Computed values

formula & space group & functional & volume [Å³ per atom] & lab value \\
\hline
RbAg₂MnCl₈ & P1̄ & r2SCAN+U+rVV10 & 26.5 & - \\
Pd₂Pt₅Zn₂ & C2/m & r2SCAN meta-GGA & 14.8 & - \\
Sr₂Cu₃Ga₅ & P4̄m2 & r2SCAN meta-GGA & 19.4 & - \\
Y₂Au₃GaAl₄ & P4̄m2 & r2SCAN meta-GGA & 19.3 & - \\
TaPt₅Zn₄ & P4/mmm & r2SCAN meta-GGA & 14.6 & - \\
Rb₄BaMn₃F₁₂ & Im3̄m & r2SCAN+U & 17.6 & - \\
PtGe & C2/m & r2SCAN meta-GGA & 17.0 & PtGe (Pnma): volume = 16.08 Å³/atom (diffraction) \\
Ag₃SnSb & P2₁/m & r2SCAN meta-GGA & 21.5 & - \\
Mn₇Fe & Fm3̄m & r2SCAN meta-GGA & 13.5 & - \\
Y₆WBi₂ & P6̄2m & r2SCAN+rVV10 & 28.7 & - \\
Pd7SbP2 & I4/mmm & r2SCAN meta-GGA & 15.7 & - \\
Mn2FeSi & Pmmm & r2SCAN meta-GGA & 12.1 & - \\